First-principles data

compound & symmetry & case & functional & theoretical electronic band gap [eV] & measured \\
\hline
tin sulfide SnS$_2$ & Fd-3m & - & HSE06@PBE & 2.02 & SnS2 (P-3m1): band gap = 2.28 eV (single crystal, p-type, halogen-free vapor transport, 5% excess sulfur) \\
AuCuInSn & P3m1 & - & revPBE+D3(BJ) & 0.00 & - \\
tin titanium oxide SnTiO$_4$ & I4$_1$md & - & DFT-PBE & 1.66 & - \\
hexagonal GeO$_2$ & - & (0001) slab, 9.5 Å thick layer & DFT-PBE & 3.59 & bulk GeO2 (hexagonal, quartz type, P3121): band gap = 6.6 eV \\
Sb2SeTe2 & R3m & sheet, 2 layers & hybrid DFT (HSE06) & 0.62 & bulk Sb2SeTe2 (alloy, R-3m): band gap = 0.42 eV (98 K, FTIR) \\
gallium aluminum antimonide Ga$_3$Al$_2$Sb$_5$ & I-4m2 & - & DFT-PBE & 0.23 & Al0.4Ga0.6Sb (alloy, F-43m): band gap = 1.16 eV (300 K, cast ingot, p-type 8.6e17 to 2.8e18 cm-3, optical) \\
wurtzite AlP & P6$_3$mc & (11-20) slab, 7.8 Å thick layer & hybrid DFT (HSE06) & 2.67 & bulk AlP (F-43m): band gap = 2.45 eV (300 K, indirect absorption edge) \\
hafnium niobium boride HfNbB$_4$ & Immm & - & DFT (LDA) & 0.00 & - \\
auricupride (AuCu$_3$) & - & (111) slab, 8.6 Å thick layer & DFT (r2SCAN) & 0.00 & bulk AuCu3 (Pm-3m): band gap = 0 eV (a metal, no gap) \\
Ba2SeS & P4/mmm & - & HSE06@PBE & 2.89 & - \\
Al4 As1 Sb3 & P-43m & - & DFT (r2SCAN) & 1.13 & - \\
rock-salt YN & - & (001) slab, 7.3 Å thick layer & HSE06@PBE & 1.49 & bulk YN (Fm-3m): band gap = 1.5 eV \\